CuF3 (copper(III) fluoride) (C2/m, #12), strained +3% in shear between [010] and [001] by DFT-LDA (remark: doubtful: a missing or small moment may come from starting with too little spin, or none) -> largest atomic spin magnetic moment 0.000 μB
Li2MnZrSe4 (P2/m), spins alternating (001) planes by r²SCAN -> largest atomic spin magnetic moment 4.406 μB, total energy relative to the ferromagnetically initialized calculation -1.33 meV per Mn atom, density of states N(E) averaged over approximately E_F ± 0.4 eV 0.103 states/eV per atom
FeSbO4 (I41md), +2.4% biaxial strain in the (001) plane, other dimensions held by r²SCAN -> largest atomic spin magnetic moment 4.033 μB, E(ε) − E(0) 15.97 meV per atom, mean biaxial stress (tension positive) 9.005 GPa
IrAsO2F6 (Cmmm, #65) by HSE06+D3 -> largest atomic spin magnetic moment 1.349 μB
CrV3C2N2 (P-6m2, #187) by HSE (remark: doubtful: the run may have ended in a false, metastable or unconverged electronic or spin state) -> largest atomic spin magnetic moment 0.788 μB
HgMnSeTe (P-4m2, #115) by HSE (remark: not the ground state) -> largest atomic spin magnetic moment 4.518 μB
Au2MnF6 (C2/m) by HSE -> largest atomic spin magnetic moment 3.252 μB
RbCrVCl6 (P-31c, #163), +1.5% equibiaxial strain in (0001) by TASK -> largest atomic spin magnetic moment 3.351 μB
wolframite-type nickel molybdate, parallel (FM) spin order by TASK -> largest atomic spin magnetic moment 1.637 μB; vs measured: NiMoO4 (C2/m): ordered moment 1.45 μB (for Ni, 1.5 K, neutron powder diffraction)
BaCoSe2O8 (R-3, #148), parallel (FM) spin order by GGA-PBEsol -> largest atomic spin magnetic moment 2.468 μB
U2PdC2 (I4/mmm, #139) by GGA-PBEsol (remark: doubtful) -> largest atomic spin magnetic moment 0.922 μB
Sb4MnSe8 (R-3m), +2.4% biaxial strain in the (0001) plane by HSE (remark: doubtful: the run may have ended in a false, metastable or unconverged electronic or spin state) -> largest atomic spin magnetic moment 4.329 μB